First-principles data

compound & symmetry & system & functional & remark & result & experimental value \\
\hline
Ge1 Ni2 O4 & No. 227 & - & PBEsol+U & - & net spin moment 0.57 μB/atom & - \\
Co1 Mn1 Pd1 & No. 107 & - & GGA-PBE & not the ground state & net spin moment 1.89 μB/atom & - \\
CaSnO3 & R-3 & at 6 GPa & HSE06@PBE & - & calculated bandgap energy 4.97 eV & CaSnO3 (R-3) at ambient pressure: band gap = 4.4 eV (powder, optical absorption) \\
Zr3GeO8 & I-42m & +0.8% biaxial strain in the (001) plane & GGA-PBEsol & - & E_strained − E_unstrained 1.921 meV per atom; avg. in-plane stress (+ = tension) 3.881 GPa & - \\
Pd1 Pt3 Si4 & No. 6 & ε_[100] = +1.5%, uniaxial & GGA-PBE & - & mean density of states in a window of roughly ±0.2 eV centred on E_F 0.241 states/eV per atom & - \\
calcite-type MnCO3 & - & - & B3LYP & - & net spin moment 0.00 μB/atom & - \\
D023 MnPd3 & No. 139 & AFM, alternating (110) planes & PW91 & doubtful: it includes the strain energy of another functional's geometry & energy relative to the FM-initialized state -19.99 meV per Mn atom & - \\
Al1 Zr2 & No. 140 & ε_biax = +0.8% in the (001) plane & EAM (force field) & - & E_strained − E_unstrained 0.749 meV per atom; avg. in-plane stress (+ = tension) 0.699 GPa & - \\
orthorhombic tridymite (SiO2) & No. 20 & ε_biax = -2% in the (001) plane & non-SCC DFTB (tight binding) & - & E_strained − E_unstrained 2.479 meV per atom; avg. in-plane stress (+ = tension) -1.438 GPa & - \\
Pb3ZrTi2O9 & Pm & - & GGA-PBE & - & calculated bandgap energy 1.94 eV & - \\
Al1 Cu2 Ga1 O4 & No. 164 & - & PBE+U & doubtful & directional harmonic mean hole mass ⟨1/m_h*⟩⁻¹ 2.785 m_e & - \\
ordered Ta0.5Nb0.5Ir & No. 123 & ε_biax = +1.6% in the (001) plane & MACE-MPA-0 (machine-learned potential) & without LO-TO splitting & highest Γ-point phonon frequency 190 cm⁻¹ & - \\
GaP & R-3m & -1% biaxial strain in the (11-20) plane & r2SCAN+D4 & - & softest optical mode frequency at q = 0 (negative if unstable) 73.00 cm⁻¹; direction-averaged optical dielectric constant 10.82; polarization-averaged long-wavelength refractive index 3.290 & unstrained GaP (F-43m): electronic permittivity = 9.07, refractive index = 3.45 (300 K) \\
trigonal Se & - & - & PBE+D3(BJ) & - & VRH shear modulus G 18.98 GPa; modulus of elasticity (Hill average) 46.30 GPa; elastic tensor component C11 35.69 GPa; elastic tensor component C12 9.30 GPa; elastic tensor component C13 26.81 GPa & shear modulus = 9 GPa, Young's modulus = 23.4 GPa (hexagonal, isotropic average from single-crystal elastic constants, ultrasonics), C11 = 18.7 GPa (hexagonal, single crystal, 300 K), C12 = 7.3 GPa (trigonal, single crystal, 298 K), C13 = 26.2 GPa (hexagonal, single crystal, 300 K) \\
Nb1 O8 Ru2 W1 & No. 10 & - & PET-OMat-S (machine-learned potential) & doubtful: it relaxed to a cell whose proportions differ from the given one's by over 8% & VRH shear modulus G 83.30 GPa; modulus of elasticity (Hill average) 221.6 GPa & - \\
ordered Sc0.5In0.5N & No. 156 & ε_biax = -3% in the (0001) plane & GW (G₀W₀@PBE) & - & calculated bandgap energy 2.15 eV & - \\
ordered Cd0.2Mg0.8Se & No. 119 & - & GGA-PBEsol & - & average volume per atom 26.6 Å³ per atom & - \\
Ir1 O4 Sr2 & No. 139 & under 3 GPa & r²SCAN & - & average volume per atom 13.7 Å³ per atom & Ir1 O4 Sr2 (I41/acd) at ambient pressure: volume = 13.89 Å³/atom (diffraction) \\
Mn1 O1 & No. 166 & ε_[11-20] = -1%, uniaxial & SCAN & - & net spin moment 0.00 μB/atom & - \\
Cl6 Cs1 Rb1 Sn1 & No. 216 & - & DFT-LDA & - & E_f -1.73 eV atom⁻¹ & - \\
Ge1 N4 Si2 & No. 11 & ε_biax = -3% in the (001) plane & GGA-PBE & - & calculated smallest direct gap 4.017 eV & - \\
Ga1 In2 P3 & No. 119 & ε_biax = -1% in the (001) plane & r²SCAN & without LO-TO splitting & highest Γ-point phonon frequency 355 cm⁻¹ & - \\
orthorhombic SiSe2 & - & ε_biax = -0.5% in the (100) plane & r2SCAN+rVV10 & - & average electron effective mass 0.66 m_e & - \\
CdI2-type SnSe2 & - & ε_biax = -1% in the (0001) plane & DFT-LDA & - & calculated bandgap energy 0.27 eV & unstrained SnSe2 (P-3m1): band gap = 1.0 eV \\